Simulation summary

crystal; symmetry; case; functional; remark; result; experimental value
GaAl2; I4/mmm; -1.6% strain applied along the [100] axis; PBEsol; doubtful: the k-mesh, or the interpolation on it, may be too coarse; volume 17 Å³ per atom; -
AlW3; P2/m; -; PBE; -; "density 15.15 g/cm³; mean distance to the nearest neighbour 2.700 Å; lattice constant a 2.732 Å; lattice constant b 4.444 Å; lattice constant c 5.333 Å; β of the conventional cell 101.6 °"; -
ordered WS1.5Te0.5; P3m1; -0.5% strain applied along the [1-100] axis; rev-vdW-DF2; -; "lattice constant a 3.244 Å; lattice constant c 12.83 Å; density 8.375 g/cm³; mean distance to the nearest neighbour 2.473 Å; shortest distance from Te to its first shell of neighbours 2.714 Å; longest distance from Te to its first shell of neighbours 2.717 Å"; -
LaSc2AlO6; R32; -; PBE; -; "density 4.623 g/cm³; mean distance to the nearest neighbour 1.968 Å; lattice constant a 5.500 Å; lattice constant c 14.47 Å; mean distance from the Al site to its 3 nearest neighbours 1.795 Å"; -
Ta3WSi2; C2; -; PET-MAD-S 1.6 (machine-learned potential); -; formation energy -0.5 eV per atom; -
Ni2HgSe3; P-3m1; -; PBE; -; "density 7.786 g/cm³; mean distance to the nearest neighbour 2.418 Å; lattice constant a 7.104 Å; lattice constant c 5.415 Å; mean distance from the Ni site to its first shell of neighbours 2.367 Å"; -
Ac2ZnPb; Fm-3m; -; PBEsol; without LO-TO splitting; highest zone-center phonon 91 cm⁻¹; -
Ga4Al2P5As; Cm; -1% (001) biaxial strain; PBEsol; -; "longest distance from Al to its first shell of neighbours 2.417 Å; strain normal to the (001) plane 0.765 %"; -
RbInS2; I4/mcm; -; WC; -; volume 27 Å³ per atom; RbInS2 (C2/c): volume = 29.33 Å³/atom (diffraction)
B2 RuTa; -; -; LDA; -; "density of states within about 0.2 eV of the Fermi level 1.446 states/eV per atom; mean Fermi velocity 3.259 10⁵ m/s"; -
Mg4MnO5; R-3m; -; PBEsol+U; doubtful; hole mass (harmonic mean over directions) 3.443 m_e; -
SnWSe4; P2/m; -; rev-vdW-DF2; -; volume 24 Å³ per atom; -
YInGa2Al2P6; Cm; -0.8% (010) biaxial strain; MACE-MPA-0 (machine-learned potential); -; "energy relative to the unstrained cell 1.199 meV/atom; mean in-plane stress, positive in tension -1.028 GPa"; -
In5GaPAs5; P3m1; -; r2SCAN; -; formation energy -0.4 eV per atom; -
ordered Ge1.5Si1.5N4; R3; -3.6% strain applied along the [0001] axis; PBEsol+D3(BJ); -; electron effective mass 0.41 electron masses; -
layered lithium cobaltate; -; +0.5% strain applied along the [0001] axis; vdW-DF-cx; -; "energy relative to the unstrained cell 0.130 meV/atom; uniaxial stress, positive in tension 1.027 GPa"; -